Calculated properties

crystal & symmetry & case & experimental value & method & remark & computed band gap [eV] \\
\hline
Sr2Zn3Ge & R-3m & - & - & HISS & - & 0.00 \\
Ta4MoPd & P4/mmm, no. 123 & - & - & r2SCAN meta-GGA & - & 0.00 \\
Ga2Se2Te & R-3m, no. 166 & -0.5% biaxial strain in the (0001) plane & - & DFT-LDA & - & 0.00 \\
Ba2ReH7 & Cm, no. 8 & - & - & WC & - & 1.32 \\
HfSSe & Pmn2_1, no. 31 & - & - & RS-DDH & - & 1.51 \\
CdHgZnSe3 & Cc, no. 9 & - & - & HSE06 hybrid DFT & - & 1.09 \\
MgHg3S2Te2 & Amm2, no. 38 & - & - & r2SCAN meta-GGA & doubtful: the gap is so narrow that the bands may be crossed or inverted & 0.09 \\
MnCo2Ge & Fm-3m, no. 225 & - & band gap 0 eV (L21 Heusler, metallic, no gap) & r2SCAN meta-GGA & - & 0.00 \\
CaNiAgSi2 & I-4m2 & on the lattice of CaNiCuSi2 & - & r2SCAN meta-GGA & - & 0.00 \\
Mg2Cd2Se3S & Pmm2, no. 25 & - & - & r²SCAN0 & - & 2.35 \\
GaSe & C2/m, no. 12 & - & GaSe (ε): band gap 2.0 eV (298 K, direct) & DD-PBE0 & - & 2.16 \\
L10 CoPd & - & - & Pd0.5Co0.5 (alloy): band gap 0 eV (metallic, no gap) & mBEEF & not the ground state & 0.00 \\